Calculated properties

[HSE06] aluminum-doped Hf0.75Zr0.25O2 in the polar Pca2_1 phase, Al on 6.25% of cation sites with compensating V_O on 1.56% of O sites, zero external stress, random alloy modelled by one Hf23Zr7Al2O63 SQS (remark: not checked against measurements): a-axis length = 5.249 Å, lattice constant b = 5.018 Å, cell parameter c = 5.053 Å
[r²SCAN+rVV10] zinc blende ZnO with Li on 8.33% of the cation sites and Al on 8.33% of the cation sites, stress-free, one quasi-random Zn40Li4Al4O48 cell (remark: not checked against measurements): a-axis length = 4.503 Å
[PBEsol] N-substituted o-Hf0.5Zr0.5O2 (Pca2₁, polar) with N on 3.12% of anion sites and compensating vacancies on 1.56% of O sites, (001) film, biaxial strain ε = 0%, one quasi-random cation arrangement in a Hf16Zr16O61N2 cell (remark: not checked against measurements): a-axis length = 5.239 Å
[r²SCAN] titanium disilicide (space group Cmcm), C49 structure, a < c < b: unit cell dimension a = 3.526 Å, lattice parameter b = 13.524 Å, cell parameter along the c axis = 3.565 Å; vs lab value: TiSi2 (Cmcm): a = 3.55, b = 13.49, c = 3.55 Å (film, X-ray diffraction, on the paper's own axes)
[LDA] rock salt ZnO with S on 8.33% of the anion sites, no external stress, supercell composition Zn48O44S4 (remark: not checked against measurements): a-axis length = 4.292 Å
[PBEsol] rutile TiO2 with 3 P for Ti and 1 Li for Ti in 16 formula units, lowest arrangement found, stress-free, space group P1, the ideal rutile cell's axes a ≤ b (remark: not checked against measurements; the rutile cell can't hold a distortion that may lower it): unit-cell dimension a = 4.704 Å, lattice parameter b = 4.736 Å, unit-cell edge length c = 2.924 Å, formula-unit volume = 32.44 Å^3, largest deviation of α, β or γ from 90° = 4.7 degrees
[LDA] B3-type Zn0.67Mg0.33O:In with cation-site occupancies of 8.33% In and 4.17% compensating vacancies, zero external stress, random alloy modelled by one Zn26Mg16In4O48 SQS (remark: not checked against measurements): a-axis length = 4.539 Å
[LDA] AlN in the NaCl (B1) structure containing 4.17% boron and 4.17% gadolinium on the metal sites, zero external stress, random alloy modelled by one Al44B2Gd2N48 SQS (remark: not checked against measurements): a-axis length = 4.074 Å